vanadium chromium silicide VCrSi4 (space group Cmmm); DFT-r2SCAN; highest vibration at Γ, without the longitudinal shift: 448 cm⁻¹; lowest optical vibration: 217 cm⁻¹; root-mean-square frequency of the vibrations: 316 cm⁻¹
tetragonal CsN3 (space group I4/mcm); DFT-r2SCAN; highest vibration at Γ, without the longitudinal shift: 2090 cm⁻¹; strongest Raman line between 120 and 400 cm⁻¹: 145 cm⁻¹; scattering efficiency of the strongest Raman line between 120 and 400 cm⁻¹: 587.4 10⁻⁹ per cm and steradian; scattering efficiency of all the Raman lines between 120 and 400 cm⁻¹, longitudinal ones aside: 587.4 10⁻⁹ per cm and steradian; share of the strongest Raman line between 120 and 400 cm⁻¹ in the spectrum's area: 44 %; vs measured: highest zone-centre phonon = 2022 cm⁻¹ (azide antisymmetric stretch (nu3), infrared active)
AlPS4 (space group I222); r2SCAN+rVV10; highest vibration at Γ, without the longitudinal shift: 590 cm⁻¹; strongest Raman line between 120 and 400 cm⁻¹: 145 cm⁻¹; scattering efficiency of the strongest Raman line between 120 and 400 cm⁻¹: 267.3 10⁻⁹ per cm and steradian; scattering efficiency of all the Raman lines between 120 and 400 cm⁻¹, longitudinal ones aside: 707.2 10⁻⁹ per cm and steradian; share of the strongest Raman line between 120 and 400 cm⁻¹ in the spectrum's area: 16 %
GeClF (space group P2_1); r2SCAN+rVV10; highest vibration at Γ, without the longitudinal shift: 435 cm⁻¹; strongest Raman line between 120 and 400 cm⁻¹: 295 cm⁻¹; scattering efficiency of the strongest Raman line between 120 and 400 cm⁻¹: 540.4 10⁻⁹ per cm and steradian; scattering efficiency of all the Raman lines between 120 and 400 cm⁻¹, longitudinal ones aside: 878.7 10⁻⁹ per cm and steradian; share of the strongest Raman line between 120 and 400 cm⁻¹ in the spectrum's area: 39 %
PbSeO3 (space group P21/m); r2SCAN+rVV10; highest vibration at Γ, without the longitudinal shift: 793 cm⁻¹; strongest Raman line between 700 and 1400 cm⁻¹: 793 cm⁻¹; scattering efficiency of the strongest Raman line between 700 and 1400 cm⁻¹: 503.7 10⁻⁹ per cm and steradian; scattering efficiency of all the Raman lines between 700 and 1400 cm⁻¹, longitudinal ones aside: 586.8 10⁻⁹ per cm and steradian; share of the strongest Raman line between 700 and 1400 cm⁻¹ in the spectrum's area: 35 %
SnClF (space group Pnma); r2SCAN+rVV10; highest vibration at Γ, without the longitudinal shift: 348 cm⁻¹; strongest Raman line between 120 and 400 cm⁻¹: 248 cm⁻¹; scattering efficiency of the strongest Raman line between 120 and 400 cm⁻¹: 373.2 10⁻⁹ per cm and steradian; scattering efficiency of all the Raman lines between 120 and 400 cm⁻¹, longitudinal ones aside: 825.4 10⁻⁹ per cm and steradian; share of the strongest Raman line between 120 and 400 cm⁻¹ in the spectrum's area: 31 %
Li2ZnGeO4 (space group Pmn2_1); r2SCAN+rVV10; highest vibration at Γ, without the longitudinal shift: 766 cm⁻¹; frequency of the strongest Raman line: 742 cm⁻¹; scattering efficiency of the strongest Raman line above 50 cm⁻¹: 79.6 10⁻⁹ per cm and steradian; scattering efficiency of all the Raman lines above 50 cm⁻¹, longitudinal ones aside: 212.1 10⁻⁹ per cm and steradian; share of the strongest Raman line in the area of all above 50 cm⁻¹, longitudinal ones aside: 38 %
strontium palladium phosphide SrPd2P2 (space group I4/mmm); DFT-r2SCAN; highest vibration at Γ, without the longitudinal shift: 365 cm⁻¹; lowest optical vibration: 78 cm⁻¹; frequency of Sr in step with its own copies: 132 cm⁻¹
NaCo(CO3)2 (space group P-3); DFT-r2SCAN; highest vibration at Γ, without the longitudinal shift: 1419 cm⁻¹; frequency of the strongest infrared line: 1369 cm⁻¹; share of the strongest infrared line in the strength of all: 87 %; strength of the strongest infrared line: 8544 km/mol per formula unit; strength per volume of all the infrared lines: 93.62 km/mol per Å³
potassium copper selenide KCu2Se2 (space group I4/mmm); r2SCAN+rVV10; highest vibration at Γ, without the longitudinal shift: 198 cm⁻¹; lowest optical vibration: 85 cm⁻¹; frequency of K in step with its own copies: 102 cm⁻¹
α-BaTi(PO4)2; DFT-r2SCAN; highest vibration at Γ, without the longitudinal shift: 1182 cm⁻¹; strongest Raman line between 120 and 400 cm⁻¹: 353 cm⁻¹; scattering efficiency of the strongest Raman line between 120 and 400 cm⁻¹: 146.3 10⁻⁹ per cm and steradian; scattering efficiency of all the Raman lines between 120 and 400 cm⁻¹, longitudinal ones aside: 255.6 10⁻⁹ per cm and steradian; share of the strongest Raman line between 120 and 400 cm⁻¹ in the spectrum's area: 20 %
barium palladium arsenide BaPdAs2 (space group Cmcm); DFT-r2SCAN; highest vibration at Γ, without the longitudinal shift: 192 cm⁻¹; lowest optical vibration: 37 cm⁻¹; frequency of Ba in step with its own copies: 91 cm⁻¹
calcium iron hydride Ca2FeH6 (space group Fm-3m); DFT-r2SCAN; highest vibration at Γ, without the longitudinal shift: 1740 cm⁻¹; lowest optical vibration: 215 cm⁻¹; frequency of H in step with its own copies: 1183 cm⁻¹
Ba(N3)F (space group P4/nmm); DFT-r2SCAN; highest vibration at Γ, without the longitudinal shift: 2200 cm⁻¹; strongest Raman line between 120 and 400 cm⁻¹: 202 cm⁻¹; scattering efficiency of the strongest Raman line between 120 and 400 cm⁻¹: 132.1 10⁻⁹ per cm and steradian; scattering efficiency of all the Raman lines between 120 and 400 cm⁻¹, longitudinal ones aside: 169.8 10⁻⁹ per cm and steradian; share of the strongest Raman line between 120 and 400 cm⁻¹ in the spectrum's area: 21 %
lithium strontium copper hydride LiSr2CuH6 (space group Pm-3m); r2SCAN+rVV10; highest vibration at Γ, without the longitudinal shift: 1267 cm⁻¹; frequency of the strongest infrared line: 528 cm⁻¹; share of the strongest infrared line in the strength of all: 71 %; strength of the strongest infrared line: 14663 km/mol per formula unit; strength per volume of all the infrared lines: 193.10 km/mol per Å³
rubidium carbide RbC8 (space group P6/mmm); DFT-r2SCAN; highest vibration at Γ, without the longitudinal shift: 1400 cm⁻¹; lowest optical vibration: 52 cm⁻¹; root-mean-square frequency of the vibrations: 928 cm⁻¹; vs measured: RbC8 (Fddd): highest zone-centre phonon = 1490 cm⁻¹ (4 K, Raman)
L12 LaSn3 (space group Pm-3m); DFT-r2SCAN; highest vibration at Γ, without the longitudinal shift: 141 cm⁻¹; lowest optical vibration: 44 cm⁻¹; root-mean-square frequency of the vibrations: 88 cm⁻¹
K2S2O5 (space group P2_1/m); r2SCAN+rVV10; highest vibration at Γ, without the longitudinal shift: 1180 cm⁻¹; strongest Raman line between 120 and 400 cm⁻¹: 237 cm⁻¹; scattering efficiency of the strongest Raman line between 120 and 400 cm⁻¹: 183.1 10⁻⁹ per cm and steradian; scattering efficiency of all the Raman lines between 120 and 400 cm⁻¹, longitudinal ones aside: 257.1 10⁻⁹ per cm and steradian; share of the strongest Raman line between 120 and 400 cm⁻¹ in the spectrum's area: 39 %
cesium strontium cadmium bromide Cs2SrCdBr6 (space group P-3m1); r2SCAN+rVV10; highest vibration at Γ, without the longitudinal shift: 195 cm⁻¹; frequency of the strongest Raman line: 154 cm⁻¹; scattering efficiency of the strongest Raman line above 50 cm⁻¹: 187.4 10⁻⁹ per cm and steradian; scattering efficiency of all the Raman lines above 50 cm⁻¹, longitudinal ones aside: 341.3 10⁻⁹ per cm and steradian; share of the strongest Raman line in the area of all above 50 cm⁻¹, longitudinal ones aside: 55 %
cesium titanium oxide Cs2TiO3 (space group Cmcm); DFT-r2SCAN; highest vibration at Γ, without the longitudinal shift: 843 cm⁻¹; strongest Raman line between 120 and 400 cm⁻¹: 196 cm⁻¹; scattering efficiency of the strongest Raman line between 120 and 400 cm⁻¹: 81.0 10⁻⁹ per cm and steradian; scattering efficiency of all the Raman lines between 120 and 400 cm⁻¹, longitudinal ones aside: 181.7 10⁻⁹ per cm and steradian; share of the strongest Raman line between 120 and 400 cm⁻¹ in the spectrum's area: 20 %
La3Si2O8Cl (space group C2/c); DFT-r2SCAN; highest vibration at Γ, without the longitudinal shift: 1017 cm⁻¹; strongest Raman line between 700 and 1400 cm⁻¹: 833 cm⁻¹; scattering efficiency of the strongest Raman line between 700 and 1400 cm⁻¹: 33.1 10⁻⁹ per cm and steradian; scattering efficiency of all the Raman lines between 700 and 1400 cm⁻¹, longitudinal ones aside: 58.6 10⁻⁹ per cm and steradian; share of the strongest Raman line between 700 and 1400 cm⁻¹ in the spectrum's area: 14 %
lanthanum nickel antimonide LaNiSb2 (space group P4/nmm); DFT-r2SCAN; highest vibration at Γ, without the longitudinal shift: 203 cm⁻¹; lowest optical vibration: -36 cm⁻¹
SrMg(CO3)2 (space group R-3); DFT-r2SCAN; highest vibration at Γ, without the longitudinal shift: 1453 cm⁻¹; strongest Raman line between 120 and 400 cm⁻¹: 154 cm⁻¹; scattering efficiency of the strongest Raman line between 120 and 400 cm⁻¹: 29.8 10⁻⁹ per cm and steradian; scattering efficiency of all the Raman lines between 120 and 400 cm⁻¹, longitudinal ones aside: 51.6 10⁻⁹ per cm and steradian; share of the strongest Raman line between 120 and 400 cm⁻¹ in the spectrum's area: 31 %
Sc-Zr-Ir compound Sc2Zr5Ir3 (space group P4/mbm); DFT-r2SCAN; highest vibration at Γ, without the longitudinal shift: 233 cm⁻¹; lowest optical vibration: 37 cm⁻¹; frequency of Sc in step with its own copies: 151 cm⁻¹
RaCO3 (space group P63mc); DFT-r2SCAN; highest vibration at Γ, without the longitudinal shift: 1437 cm⁻¹; strongest Raman line between 120 and 400 cm⁻¹: 135 cm⁻¹; scattering efficiency of the strongest Raman line between 120 and 400 cm⁻¹: 87.4 10⁻⁹ per cm and steradian; scattering efficiency of all the Raman lines between 120 and 400 cm⁻¹, longitudinal ones aside: 156.2 10⁻⁹ per cm and steradian; share of the strongest Raman line between 120 and 400 cm⁻¹ in the spectrum's area: 41 %
perovskite LiNiH3; DFT-r2SCAN; highest vibration at Γ, without the longitudinal shift: 1741 cm⁻¹; lowest optical vibration: 220 cm⁻¹; frequency of H in step with its own copies: 1157 cm⁻¹
actinium niobium oxide AcNbO4 (space group I4_1/a); DFT-r2SCAN; highest vibration at Γ, without the longitudinal shift: 814 cm⁻¹; strongest Raman line between 120 and 400 cm⁻¹: 309 cm⁻¹; scattering efficiency of the strongest Raman line between 120 and 400 cm⁻¹: 187.7 10⁻⁹ per cm and steradian; scattering efficiency of all the Raman lines between 120 and 400 cm⁻¹, longitudinal ones aside: 481.5 10⁻⁹ per cm and steradian; share of the strongest Raman line between 120 and 400 cm⁻¹ in the spectrum's area: 21 %
Tl2TeCl6 (space group R-3); r2SCAN+rVV10; highest vibration at Γ, without the longitudinal shift: 299 cm⁻¹; strongest Raman line between 120 and 400 cm⁻¹: 136 cm⁻¹; scattering efficiency of the strongest Raman line between 120 and 400 cm⁻¹: 1456.8 10⁻⁹ per cm and steradian; scattering efficiency of all the Raman lines between 120 and 400 cm⁻¹, longitudinal ones aside: 3404.9 10⁻⁹ per cm and steradian; share of the strongest Raman line between 120 and 400 cm⁻¹ in the spectrum's area: 43 %
aluminum bromide AlBr3 (space group C2/m); r2SCAN+rVV10; highest vibration at Γ, without the longitudinal shift: 375 cm⁻¹; strongest Raman line between 120 and 400 cm⁻¹: 187 cm⁻¹; scattering efficiency of the strongest Raman line between 120 and 400 cm⁻¹: 305.5 10⁻⁹ per cm and steradian; scattering efficiency of all the Raman lines between 120 and 400 cm⁻¹, longitudinal ones aside: 333.1 10⁻⁹ per cm and steradian; share of the strongest Raman line between 120 and 400 cm⁻¹ in the spectrum's area: 76 %
LaPt2Si2 (space group P4/nmm); DFT-r2SCAN; highest vibration at Γ, without the longitudinal shift: 342 cm⁻¹; lowest optical vibration: 60 cm⁻¹; frequency of La in step with its own copies: 116 cm⁻¹
calcium ferrite-type NaScTiO4, window: 120 400; DFT-r2SCAN; highest vibration at Γ, without the longitudinal shift: 785 cm⁻¹
ordered AlBr1.5Cl1.5 (space group P31m); r2SCAN+rVV10; highest vibration at Γ, without the longitudinal shift: 416 cm⁻¹; strongest Raman line between 120 and 400 cm⁻¹: 243 cm⁻¹; scattering efficiency of the strongest Raman line between 120 and 400 cm⁻¹: 196.2 10⁻⁹ per cm and steradian; scattering efficiency of all the Raman lines between 120 and 400 cm⁻¹, longitudinal ones aside: 250.9 10⁻⁹ per cm and steradian; share of the strongest Raman line between 120 and 400 cm⁻¹ in the spectrum's area: 71 %